| compound | symmetry | theory | calculated electronic band gap [eV] | lab value |
|---|---|---|---|---|
| Ba4CuRe2O12 | C2/m | HSE06 | 3.20 | - |
| BaZn(CO3)2 | R-3 | HSE06 | 5.86 | - |
| C11H12ClO4P | P-1 | r²SCAN+rVV10 | 2.72 | - |
| LiCdGaF6 | P-31c | HSE06 | 6.85 | - |
| SrZrSi3O9 | P-6c2 | HSE06 | 6.52 | - |
| Li3Mn2ScSe6 | C2/m | HSE06 | 0.00 | - |
| bixbyite-type uranium sesquinitride | - | HSE06 | 0.39 | - |
| MgNiF5 | P21/c | r²SCAN+U | 1.65 | - |
| Tl2UV2S6 | C2/m | r2SCAN | 0.16 | - |
| BaBOF3 | P21/c | GW (G0W0@r²SCAN) | 11.09 | - |
| C11H15N5S | P-1 | HSE06 | 4.08 | - |
| LiRaLaTeO6 | F-43m | HSE06 | 5.16 | - |
| 6H-SiC | P63mc | HSE06 | 2.91 | band gap = 3.0 eV (6H, UV-Vis-NIR transmission) |
| C22H18Cl4O4 | C2/m | HSE06 | 0.72 | - |
| Sc2SeI2 | R-3m | r²SCAN+rVV10 | 0.00 | - |
| monoclinic chromium(III) chloride | - | GW (G0W0@r²SCAN) | 4.11 | optical gap = 3.1 eV (monoclinic layered, optical transmission) |